compound, symmetry, system, method, E_form [eV/atom], measured
TiCuCsSe3, Cmc21, -, r2SCAN, -1.16, -
Ca2La2N3I, R-3m, no spin, HSE06, -1.29, -
Eu3LiN2, R-3m, -, r2SCAN, -0.87, -
TcTiCa2O6, P21/c, -, HSE06, -2.78, -
PbCl2, P3, -, r²SCAN+rVV10, -1.41, "PbCl2 (C23, Pnma): formation enthalpy = -359.1 kJ/mol (298 K)"
Ni12Si5, I4/m, -, r2SCAN, -0.48, -
NbNi2Li3O6, C2/m, -, r²SCAN+U, -2.19, -
PbBaRaTeO6, P21/m, -, HSE06, -1.88, -
Pd9In, P4/m, -, PBE, -0.19, "Pd0.9In0.1 (alloy, Fm-3m): formation enthalpy = -22.61 kJ/mol (320 K, liquid-tin solution calorimetry)"
CuMg2Sc, Cmcm, -, r2SCAN, -0.11, -
Al8Y3Li3, Immm, -, PBE, -0.34, -
SnMn4Se2, I4/mmm, -, r2SCAN, -0.46, -
RuLi3O4, P4122, -, r2SCAN, -1.81, -
NaCs5Se3, Amm2, -, r²SCAN+rVV10, -1.30, -
MgLaNaTeO6, P21/m, -, r2SCAN, -2.42, -
MnCsO4, I41/amd, -, r2SCAN, -1.59, -
Al8Ba3, Immm, -, PBE, -0.21, -
LiScS2, Cm, no spin, r2SCAN, -1.96, -
FeCaO2, P-421m, -, r²SCAN+U, -2.35, -
MgV3O6, P-1, -, r²SCAN+D3, -2.74, -
Pt2ThP2, P4/nmm, -, r2SCAN, -1.05, -
Li5Ni3O8, P-1, -, r2SCAN, -1.55, -
HgPbOCl2, Pmma, -, HSE06, -0.84, -
V5Ge3C, P63/mcm, -, r2SCAN, -0.47, -